According to r2SCAN+rVV10, AgMg2InSe4 (I-42m) has a bulk modulus of 52 GPa.
At the Boltzmann transport at a constant relaxation time (r2SCAN's bands fitted to HSE06's, with spin-orbit coupling) level, wurtz-stannite Ag2CdSnS4 (temperature: 600, bands: hse06, doping: 19) shows a Seebeck coefficient with 10¹⁹ holes per cm³ at 600 K from the bands alone of 418 μV/K, a conductivity mass with 10¹⁹ holes per cm³ at 600 K of 1.11 mₑ, a complexity factor with 10¹⁹ holes per cm³ at 600 K of 1.2, a peak power factor with holes at 600 K for 10 fs of 24.3 μW/(cm K²), a peak power factor with holes at 600 K for 10 fs along the best axis of 39.1 μW/(cm K²) and a ratio of the best axis's peak power factor with holes at 600 K to the worst axis's at that doping of 2.9.
At the r2SCAN+rVV10 level, the (101) surface of In4SbSe3 (I4/mmm) shows a work function of 4.32 eV.
According to r2SCAN, from the Fermi surface, hexagonal YMg3Ga2 (#191) has a mean plasma frequency of 5.13 eV.
According to r²SCAN, monoclinic Ca3Pr2Pb4 (#14) has a density of 7.18 g/cm³, an energy above competing phases of -38 meV/atom and a states at Fermi level of 0.05 per eV per atom.
According to r2SCAN+rVV10, BaSr2MgSi2O8 (P-3m1) has a shear modulus of 73 GPa and a Young's modulus of 181 GPa.
At the HSE level, tetragonal InPS4 (#82) shows a static dielectric constant of 7.9.
According to r2SCAN+U, knebelite (MnFeSiO4) has a formation energy of -2.36 eV/atom.
According to HSE, rhombohedral LuBiO3 (#161) has a volume of 15.7 Å³/atom.
At the r2SCAN+rVV10 level, the (100) tetragonal BiSc4Te3 surface (#139) shows a surface energy of 0.58 J/m2.
According to HSE, tetragonal Ba3SnO5 (#140) has a computed band gap of 2.90 eV.
According to r²SCAN, hexagonal W2Fe3P (#194) has a net magnetic moment of 0.00 μB/atom.
According to r²SCAN, the (113) tetragonal TaMnPd6 surface (#123) has a surface energy of 1.89 J/m2.
At the r²SCAN level, monoclinic TlAgCdTe3 (#8) (remark: without scattering by electrons) shows a lattice thermal conductivity along a at 300 K by the Boltzmann equation in r2SCAN of 1.78 W/(m K), a lattice thermal conductivity along b at 300 K by the Boltzmann equation in r2SCAN of 1.89 W/(m K), a lattice thermal conductivity along c at 300 K by the Boltzmann equation in r2SCAN of 1.64 W/(m K), a mean lattice thermal conductivity with one isotope of each element at 300 K by the Boltzmann equation in r2SCAN of 1.78 W/(m K) and a lattice thermal conductivity in its best direction at 300 K by the Boltzmann equation in r2SCAN of 1.89 W/(m K).
According to HSE06+D3, tetragonal Ba2OTe (#129) has a volume of 30.4 Å³/atom. In the lab, it shows a volume of 31.49 Å³/atom (200 K, diffraction).
According to r²SCAN, the (010) surface of BaNb2O6 (C2221) has a surface energy of 1.00 J/m2.
At the HSE level, β-dimagnesium diphosphate (#12) shows a volume of 10.7 Å³/atom. Experiment gives it a volume of 10.69 Å³/atom (diffraction).
At the r2SCAN+rVV10 level, the (10-10) surface of HoAl3Cl12 (P3112) shows a surface energy of 0.11 J/m2.
According to r2SCAN+rVV10, cubic ordered Mg0.25Zn0.75S (#215) has a lattice thermal conductivity along a at 300 K by the Boltzmann equation in r2SCAN of 20.81 W/(m K), a lattice thermal conductivity along b at 300 K by the Boltzmann equation in r2SCAN of 20.81 W/(m K), a lattice thermal conductivity along c at 300 K by the Boltzmann equation in r2SCAN of 20.81 W/(m K), a free path beyond which half of the heat is carried at 300 K by the Boltzmann equation in r2SCAN of 280.8 nm, a mean lattice thermal conductivity with one isotope of each element at 300 K by the Boltzmann equation in r2SCAN of 21.79 W/(m K) and a share of the heat-carrying phonons' scattering that is by four-phonon collisions at 300 K by the Boltzmann equation in r2SCAN of 14.1 %.
According to r2SCAN+rVV10, the (10-10) hexagonal Tm3NiRhIn4 surface (#174) (spin-unpolarized) has a surface energy of 1.46 J/m2.
According to r²SCAN, Ga2SbP (I-42d) has a net magnetic moment of 0.00 μB/atom.
According to r²SCAN, the (010) orthorhombic Mn3Fe surface (#71) has a work function of 4.46 eV.
According to r²SCAN, Mg3Ag6Ga (P21/m) has a density of 7.48 g/cm³, an energy above competing phases of 17 meV/atom, a cohesive energy of 2.65 eV/atom and a states at Fermi level of 0.26 per eV per atom.
At the r2SCANh level, Al2Ge2O7 (C2/c) shows a computed band gap of 5.47 eV.